DFT results

| Compound | Space group | System | Functional | Remark | Electron affinity [eV] | experiment |
|---|---|---|---|---|---|---|
| w-BN | P63mc | (11-20) surface, 5.1 Å film | DFT-PBEsol | - | 2.77 | BN (cubic, F-43m): electron affinity = -0.3 eV |
| tetragonal LiAgCl₂ | P4/mmm | (110) surface plane, 10.7 Å film | MS2 | - | 3.32 | - |
| monoclinic ordered PtS₀.₅Se₁.₅ | Pm | 2D sheet, 1 layer | optB88-vdW | doubtful | 4.78 | - |
| anatase TiO2 | I41/amd | (110) surface, 9.3 Å film | DFT-PBEsol | - | 4.46 | TiO2 (anatase, I41/amd): electron affinity = 4.2 eV |
| tetragonal ordered Mg₀.₅Cd₀.₅O | P4/mmm | (110) surface plane, 9.2 Å film | PW91 | - | 3.87 | - |
| trigonal HfSSe | P3m1 | 2D sheet, 2 layers | HSE06@PBE | - | 4.70 | - |
| trigonal ordered In₀.₅Ga₀.₅Sb | P3m1 | (11-20) surface plane, 6.7 Å film | DFT (r2SCAN) | - | 4.42 | - |
| 10H-PbI₂ | - | 2D sheet, 1 layer | r2SCAN+rVV10 | - | 3.71 | - |
| orthorhombic ordered Sn₀.₅Ge₀.₅Se | Pmc2₁ | 2D sheet, 3 layers | rev-vdW-DF2 | doubtful | 4.47 | - |
| trigonal ordered GaSe₀.₅S₀.₅ | P3m1 | 2D sheet, 4 layers | r2SCAN+D3(BJ) | doubtful | 4.34 | - |
| In3Al2NAs4 | R3m | (010) surface, 8.1 Å film | PBE+D4 | - | 4.36 | - |
| trigonal ordered InP₀.₅As₀.₅ | P3m1 | (11-20) surface plane, 4.3 Å film | DFT-PBE | - | 3.52 | - |
| ordered Mg₀.₅Cd₀.₅I₂ | - | neutral Mg-on-Cd antisite defect in a sheet, 36-atom cell | DFT-PBEsol | - | 3.91 | - |
| zinc-blende ZnS | - | (110) surface plane, 13.3 Å film | DFT-PBE | - | 3.59 | electron affinity = 3.8 eV ((110) face, photoemission ionisation energy minus band gap) |
| monoclinic ordered Sb₂Se₀.₅Te₂.₅ | C2/m | (010) surface plane, 4.2 Å film | revPBE | - | 3.17 | - |
| tetragonal ZnGa₂S₄ | I-42m | (101) surface plane, 4.6 Å film | HSE06+D4 | - | 3.90 | - |